First-principles data

According to r2SCAN, Nb5Ge3B [P63/mcm] has an electron-phonon resistivity at 300 K of 46 μΩ·cm.
According to PBEsol, Cr2VTe4 [C2/m] has an electron-phonon resistivity at 300 K of 150 μΩ·cm.
At the PBEsol+SOC level, RhPtSb2 [P-3m1] shows an electron-phonon resistivity at 300 K of 22 μΩ·cm.
According to r2SCAN, PdTi2S4 [C2/m] has an electron-phonon resistivity at 300 K of 83 μΩ·cm.
According to PBEsol, Gd5Fe2B6 [R-3m] has an electron-phonon resistivity at 300 K of 68 μΩ·cm.
At the r2SCAN level, SrSi6 [Cmcm] shows an electron-phonon resistivity at 300 K of 22 μΩ·cm.
According to r2SCAN, DyIr2Si2 [I4/mmm] has an electron-phonon resistivity at 300 K of 18 μΩ·cm.
According to r2SCAN, LaRhSi3 [I4mm] has an electron-phonon resistivity at 300 K of 30 μΩ·cm.
At the r2SCAN level, CaAl4 [I4/mmm] shows an electron-phonon resistivity at 300 K of 23 μΩ·cm.
According to r2SCAN, YCoSi2 [Cmcm] has an electron-phonon resistivity at 300 K of 24 μΩ·cm.
According to PBEsol+SOC, CaYPt2 [P4/mmm] has an electron-phonon resistivity at 300 K of 8 μΩ·cm.
According to r2SCAN, Pt5ZnAs [P4/mmm] has an electron-phonon resistivity at 300 K of 25 μΩ·cm.
At the r2SCAN level, AlTiN2 [P4/mmm] shows an electron-phonon resistivity at 300 K of 13 μΩ·cm.
According to r2SCAN, Mg2Tl [P-62m] has an electron-phonon resistivity at 300 K of 22 μΩ·cm.
At the r2SCAN level, La4Rh7Bi6 [Im-3m] shows an electron-phonon resistivity at 300 K of 110 μΩ·cm.
According to r2SCAN, Sc4RhPd3 [P4/mmm] has an electron-phonon resistivity at 300 K of 11 μΩ·cm.
According to r2SCAN, SrMg [Pm-3m] has an electron-phonon resistivity at 300 K of 19 μΩ·cm.
At the r2SCAN level, CaF2-type cobalt disilicide shows an electron-phonon resistivity at 300 K of 9 μΩ·cm. Measurements on it find a resistivity of 15 μΩ cm (single crystal, 298 K, high residual resistivity from defects).
At the r2SCAN level, Ta2Te [P4/nmm] shows an electron-phonon resistivity at 300 K of 230 μΩ·cm.
At the PBEsol level, FeCo3 [Fm-3m] shows an electron-phonon resistivity at 300 K of 4 μΩ·cm.
According to PBEsol, Ti5As3 [Pnma] has an electron-phonon resistivity at 300 K of 290 μΩ·cm.
At the r2SCAN level, anti-Th3P4-type La4Sb3 shows an electron-phonon resistivity at 300 K of 190 μΩ·cm.
According to r2SCAN, ScRuRhIn [Pmmm] has an electron-phonon resistivity at 300 K of 9 μΩ·cm.
At the PBEsol+SOC level, AuGa2 [Fm-3m] shows an electron-phonon resistivity at 300 K of 11 μΩ·cm. Experimentally, it has a resistivity of 13 μΩ cm (295 K, quoted from Jan et al.).
At the r2SCAN level, TiSi [Cmcm] shows an electron-phonon resistivity at 300 K of 17 μΩ·cm. When TiSi (orthorhombic, Pnma) is measured, the resistivity is 63 μΩ cm.
At the r2SCAN level, Y2Au3GaAl4 [P-4m2] shows an electron-phonon resistivity at 300 K of 18 μΩ·cm.
At the r2SCAN level, NdNi2As2 [P4/nmm] shows an electron-phonon resistivity at 300 K of 30 μΩ·cm.
At the r2SCAN level, Nd3Ga [Pm-3m] shows an electron-phonon resistivity at 300 K of 130 μΩ·cm.
At the r2SCAN level, Y2NiIn8 [P4/mmm] shows an electron-phonon resistivity at 300 K of 18 μΩ·cm.
At the r2SCAN level, YNiAl3 [Pnma] shows an electron-phonon resistivity at 300 K of 23 μΩ·cm.
According to PBEsol+SOC, SrAu5 [P6/mmm] has an electron-phonon resistivity at 300 K of 16 μΩ·cm.
According to r2SCAN, TmPtAl [Pnma] has an electron-phonon resistivity at 300 K of 27 μΩ·cm.